DFT results

hybrid DFT (HSE06) run on Ni6Pd2Fe(010) (space group C2/m), 3.6-Å-thick slab finished: average DOS within approximately ±0.2 eV of the Fermi level = 0.233 states/eV per atom, spin polarization around the Fermi energy = -12.27 %, maximum local spin moment = 3.497 μ_B
DFT (PBEsol) run on inverse perovskite AlCe3C, Zn_{Al}, 1/8 substitution finished: average DOS within approximately ±0.4 eV of the Fermi level = 2.932 states/eV per atom, spin polarization around the Fermi energy = 21.63 %, maximum local spin moment = 0.277 μ_B
DFT (r2SCAN) run on Ta2Co3Si (space group P63/mmc), (10-10) surface, 12.5 Å film finished: work function = 4.55 eV
hybrid DFT (HSE06) run on Pt4Sn (space group I4/m) finished: average DOS within approximately ±0.2 eV of the Fermi level = 0.481 states/eV per atom
rev-vdW-DF2 run on lead(IV) oxide(010) (space group Pnnm), 12.5-Å-thick slab finished: electron affinity = 7.60 eV
DFT (r2SCAN) run on Co5Nb (space group C2/c) finished: average DOS within approximately ±0.4 eV of the Fermi level = 0.964 states/eV per atom, spin polarization around the Fermi energy = -53.69 %, maximum local spin moment = 1.650 μ_B
DFT (PBEsol) run on RbMnP (space group P4/nmm) finished: calculated band gap = 0.00 eV
hybrid DFT (HSE06) run on Zr4N3(100) (space group I4/mmm), 11.4-Å-thick slab finished: work function = 2.60 eV
DFT (r2SCAN) run on GaV2C MAX phase, Zr_{Ga}, 1/8 substitution finished: cell parameter a = 2.913 Å, c-axis length = 13.06 Å, mean dopant-site bond length (CN = 12) = 2.866 Å, volume change per atom = 1.901 %
DFT (PBEsol) run on CrRb3H6(110) (space group Fm-3m), 9.3-Å-thick slab finished: surface energy = 0.36 J m-2
DFT (r2SCAN) run on Cr4AlGeC2 (space group P-6m2), (11-20) surface, 4.3 Å film finished: average DOS within approximately ±0.2 eV of the Fermi level = 0.434 states/eV per atom, spin polarization around the Fermi energy = 34.42 %
SCAN+rVV10 run on Al7Ti3(110) (space group C2/m), 15.0-Å-thick slab finished: work function = 4.09 eV
HISS run on Nb6Cr7 (space group R-3m), (10-11) surface, 12.5 Å film finished: work function = 3.84 eV
DFT (r2SCAN) run on Al2GaN3 (space group P4/nmm), O_{N} (next to 5 Al and 1 Ga), 1/24 substitution finished: cell parameter a = 2.894 Å, c-axis length = 12.56 Å, mean dopant-site bond length (CN = 6) = 2.134 Å, volume change per atom = 1.507 %
DFT (PBEsol) run on HfCa6Se2S6 (space group Fm-3m) finished: largest normal-mode wavenumber at the simulation cell's Brillouin-zone center = 300.9 1/cm, ΔE_mix vs. Fm-3m Ca6HfS8 and Fm-3m Ca6HfSe8 = 13.24 meV per atom, νH = 0.229, longitudinal sound velocity vl (polycrystalline) = 5.288 km/s, transverse elastic wave velocity in the polycrystal = 3.135 km/s, Debye temperature derived from elastic moduli = 357.1 K
HSE12s run on Sn2CoY6 (space group P31m) (remark: doubtful: the average over energy may be far from the value at the Fermi level itself, and can even change the other way) finished: average DOS within approximately ±0.4 eV of the Fermi level = 0.966 states/eV per atom
vdW-DF3-opt1 run on In2TaTi3C2 (space group P3m1) finished: calculated band gap = 0.00 eV
hybrid DFT (HSE06) run on rutile titania(110), 9.8-Å-thick slab finished: electron affinity = 5.51 eV; vs observed: TiO2 (rutile, P42/mnm): electron affinity 4 eV
DFT (PBEsol) run on ZnUBa2O6 (space group Fm-3m) finished: cell parameter a = 8.347 Å; vs observed: a = 8.397 Å (experimental value quoted from Galasso)
hybrid DFT (HSE06) run on InPt3(0001) (space group P63/mmc), 4.6-Å-thick slab (remark: doubtful: it includes the strain energy of another functional's geometry) finished: surface energy = 1.43 J m-2
SevenNet-0 (machine-learned potential) run on PtY2Te (space group R-3m) finished: E_form = -1.33 eV atom⁻¹
PET-OMAD-S (machine-learned potential) run on Mg5In6Al (space group Immm) (remark: without LO-TO splitting) finished: highest phonon wavenumber at q = 0 (without LO–TO splitting) = 201 1/cm
DFT (PBEsol) run on Al4Co3 (space group R-3m) (remark: without LO-TO splitting) finished: highest phonon wavenumber at q = 0 (without LO–TO splitting) = 381 1/cm
DFT (r2SCAN) run on ordered Ta0.5Nb0.5Mo(010) (space group Cmm2), 4.6-Å-thick slab finished: work function = 4.57 eV